formula; space group; functional; result; experiment
MgHg3S2Te2; P3m1; PET-OMAD-S (machine-learned potential); "Voigt–Reuss–Hill shear modulus 13.50 GPa; VRH-averaged elastic modulus E 36.96 GPa; C11 63.49 GPa; C12 39.65 GPa; C13 34.52 GPa; C33 77.52 GPa"; -
MnFePtNi; No. 99; PET-OMat-S (machine-learned potential); "Voigt–Reuss–Hill shear modulus 75.00 GPa; VRH-averaged elastic modulus E 197.2 GPa; C11 285.5 GPa; C12 93.59 GPa; C13 148.7 GPa; C33 246.2 GPa"; -
CuPt-ordered InGaSb2; -; PBE; "Voigt–Reuss–Hill shear modulus 22.49 GPa; VRH-averaged elastic modulus E 56.76 GPa; C11 71.82 GPa; C12 24.89 GPa; C13 20.81 GPa; C33 80.92 GPa"; -
Ga4PAs2Sb; No. 156; GFN1-xTB (tight binding); "Voigt–Reuss–Hill shear modulus 26.70 GPa; VRH-averaged elastic modulus E 69.57 GPa; C11 95.03 GPa; C12 45.55 GPa; C13 30.88 GPa; C33 125.1 GPa"; -
Zr6AlSiC4; No. 187; PET-MAD-S 1.6 (machine-learned potential); "Voigt–Reuss–Hill shear modulus 99.65 GPa; VRH-averaged elastic modulus E 244.6 GPa; C11 288.2 GPa; C12 90.58 GPa; C13 88.67 GPa; C33 237.8 GPa"; -
2H-SiGe; -; r2SCAN; "Voigt–Reuss–Hill shear modulus 63.02 GPa; VRH-averaged elastic modulus E 151.6 GPa; C11 178.0 GPa; C12 47.55 GPa; C13 26.11 GPa"; -
SnZnTe2; R-3m; PET-OMAD-S (machine-learned potential); "Voigt–Reuss–Hill shear modulus 19.36 GPa; VRH-averaged elastic modulus E 51.39 GPa; C11 70.70 GPa; C12 36.67 GPa; C13 38.92 GPa; C33 76.28 GPa"; -
Cd3Hg3S4Se2; No. 156; Stillinger-Weber (force field); "Voigt–Reuss–Hill shear modulus 29.21 GPa; VRH-averaged elastic modulus E 75.45 GPa; C11 101.7 GPa; C12 41.48 GPa; C13 37.65 GPa; C33 106.2 GPa"; -
Zr3Si3N8; No. 159; PET-OMAD-S (machine-learned potential); "Voigt–Reuss–Hill shear modulus 37.60 GPa; VRH-averaged elastic modulus E 104.3 GPa; C11 207.6 GPa; C12 141.1 GPa; C13 104.3 GPa; C33 272.7 GPa"; -
WMoTe4; No. 51; rVV10; "Voigt–Reuss–Hill shear modulus 27.61 GPa; VRH-averaged elastic modulus E 67.45 GPa"; -
RbLaAu4O8; I-4; MACE-MPA-0 (machine-learned potential); "Voigt–Reuss–Hill shear modulus 33.26 GPa; VRH-averaged elastic modulus E 88.65 GPa; C11 116.0 GPa; C12 58.05 GPa; C13 67.46 GPa; C33 209.7 GPa"; -
C; Fd-3m; LDA; "Voigt–Reuss–Hill shear modulus 528.3 GPa; VRH-averaged elastic modulus E 1138 GPa; C11 1058 GPa; C12 144.0 GPa; C44 581.9 GPa"; shear modulus 535.7 GPa (diamond), Young's modulus 1000 GPa (diamond, 298 K), C11 1076 GPa (diamond, single crystal, 298 K, adiabatic), C12 125 GPa (diamond, single crystal, 298 K, adiabatic), C44 577 GPa (cubic, single crystal)
HfTiNb2Si8; No. 44; MACE-MPA-0 (machine-learned potential); "Voigt–Reuss–Hill shear modulus 94.94 GPa; VRH-averaged elastic modulus E 239.5 GPa; VRH Poisson's ratio 0.262; polycrystalline P-wave velocity 7.102 km s⁻¹; transverse elastic wave velocity in the polycrystal 4.036 km s⁻¹; elastic Debye temperature θD 540.2 K"; -
ThGa; No. 63; PET-OMat-S (machine-learned potential); "Voigt–Reuss–Hill shear modulus 35.61 GPa; VRH-averaged elastic modulus E 92.37 GPa; VRH Poisson's ratio 0.297; polycrystalline P-wave velocity 3.569 km s⁻¹; transverse elastic wave velocity in the polycrystal 1.918 km s⁻¹; elastic Debye temperature θD 215.6 K"; -
W2MoC3; P-6m2; PET-OMat-S (machine-learned potential); "Voigt–Reuss–Hill shear modulus 252.4 GPa; VRH-averaged elastic modulus E 615.8 GPa; C11 667.9 GPa; C12 197.5 GPa; C13 171.2 GPa; C33 900.3 GPa"; -
InScN2; No. 123; PET-MAD-S 1.6 (machine-learned potential); "Voigt–Reuss–Hill shear modulus 125.4 GPa; VRH-averaged elastic modulus E 310.0 GPa; C11 391.4 GPa; C12 76.32 GPa; C13 125.5 GPa; C33 324.8 GPa"; -
Pb3Zn2S3Se2; Cm; PET-OMat-S (machine-learned potential); "Voigt–Reuss–Hill shear modulus 11.63 GPa; VRH-averaged elastic modulus E 31.04 GPa; VRH Poisson's ratio 0.334; polycrystalline P-wave velocity 2.805 km s⁻¹; transverse elastic wave velocity in the polycrystal 1.400 km s⁻¹; elastic Debye temperature θD 153.7 K"; -
wurtzite ZnO; -; SevenNet-l3i5+D3(BJ) (machine-learned potential); "Voigt–Reuss–Hill shear modulus 37.18 GPa; VRH-averaged elastic modulus E 102.3 GPa; C11 191.0 GPa; C12 121.2 GPa; C13 104.1 GPa; C33 199.3 GPa"; shear modulus 45.6 GPa (polycrystal, 298 K, density 5700 kg/m3, read from graph), Young's modulus 124 GPa (wurtzite, Voigt average from measured single-crystal stiffnesses), C11 207 GPa (wurtzite, 298 K), C12 121 GPa (wurtzite), C13 105.1 GPa (zincite, single crystal, 298 K), C33 210.9 GPa (single crystal)
Ga4Sb3P; P-43m; PBEsol; "Voigt–Reuss–Hill shear modulus 34.00 GPa; VRH-averaged elastic modulus E 85.09 GPa; C11 89.72 GPa; C12 40.74 GPa; C44 42.35 GPa; VRH Poisson's ratio 0.252"; -
Cu2InAlO4; No. 12; PBEsol; "Voigt–Reuss–Hill shear modulus 54.86 GPa; VRH-averaged elastic modulus E 147.1 GPa; VRH Poisson's ratio 0.340; polycrystalline P-wave velocity 6.215 km s⁻¹; transverse elastic wave velocity in the polycrystal 3.057 km s⁻¹"; -
ZrNb4C2N3; R3m; PET-MAD-S 1.6 (machine-learned potential); "Voigt–Reuss–Hill shear modulus 117.4 GPa; VRH-averaged elastic modulus E 306.5 GPa; C11 415.4 GPa; C12 180.7 GPa; C13 202.7 GPa; C33 366.1 GPa"; -
Ga4AlSb5; No. 119; PBE; "Voigt–Reuss–Hill shear modulus 28.88 GPa; VRH-averaged elastic modulus E 71.43 GPa; C11 88.26 GPa; C12 15.99 GPa; C13 31.52 GPa; C33 72.54 GPa"; -
TaC; No. 194; PET-OMat-S (machine-learned potential); "Voigt–Reuss–Hill shear modulus 69.40 GPa; VRH-averaged elastic modulus E 190.0 GPa"; TaC (Fm-3m): shear modulus 216 GPa (room-temperature experiment of Brown et al. 1966), Young's modulus 560 GPa
W2Co3Ag; No. 166; MACE-MPA-0 (machine-learned potential); "Voigt–Reuss–Hill shear modulus 94.38 GPa; VRH-averaged elastic modulus E 249.7 GPa; C11 382.4 GPa; C12 186.9 GPa; C13 162.3 GPa; C33 334.8 GPa"; -